Calculations on CsCu2Br3 [Cmcm] (-0.5% [010] uniaxial strain) with r2SCAN meta-GGA yield a V/N of 29.3 Å3/atom. When unstrained CsCu2Br3 (Cmcm) is measured, the volume is 29.52 Å³/atom (diffraction). Calculations on ordered ZrGe0.5Si0.5O4 [I-4] (-2% [100] uniaxial strain) with PET-OMAD-S (machine-learned potential) yield a V/N of 10.0 Å3/atom. With DFT (PBEsol), we obtain for YScSi2O7 [C2] (+5.4% shear deformation between [010] and [100]) a strain energy Es of 6.411 meV atom⁻¹ and a shear stress τ of 3.110 GPa. With HSE06@PBE, we obtain for BaTeF6 [Fdd2] (-2% [010] uniaxial strain) a computed band-gap energy of 7.15 eV. Calculations on Ga2Al4AsPSb4 [P3m1] (-2.4% biaxial (0001) strain at constant perpendicular cell length) with DFT (PBE) yield a strain energy Es of 14.18 meV atom⁻¹ and an average in-plane stress (σxx + σyy)/2 (tensile > 0) of -3.596 GPa. Calculations on PbNiHfO4 [I4mm] with rVV10 yield a density ρ of 9.199 g/cm³, an average nearest-neighbor distance ⟨dNN⟩ of 2.019 angstrom, an a of 3.549 angstrom, a unit cell dimension c of 14.57 angstrom and a Ni-site bond length averaged over the 4 nearest neighbours of 1.845 angstrom. With DFT (PBEsol), we obtain for MnCdTe2 [R3m] (under an applied pressure of 0.5 GPa) (remark: not the ground state) a max. atomic spin moment ms of 4.251 Bohr magnetons. Calculations on LiS2O2Cl [Imm2] with PBE+D3(BJ) yield an electron effective mass m* of 2.12 m0. With DFT-LDA, we obtain for CoAg [P3m1] (ferromagnetic order) (remark: doubtful: it includes the strain energy of another functional's geometry) an E_f of 0.27 eV per atom. With PET-MAD-S 1.6 (machine-learned potential), we obtain for ordered Cd0.5Zn0.5Se0.5Te0.5 [Pmm2] ((001) biaxial strain, ε = -1%) a strain energy Es of 0.944 meV atom⁻¹ and an average in-plane stress (σxx + σyy)/2 (tensile > 0) of -0.543 GPa. Calculations on cubic WO3 (-3% [001] uniaxial strain) with SevenNet-l3i5 (machine-learned potential) yield a strain energy Es of 26.03 meV atom⁻¹ and a tension-positive uniaxial stress of -20.16 GPa. With PBE+U, we obtain for Eu2SmRu2Ge2 [Pbcm] an E_f of -0.42 eV per atom.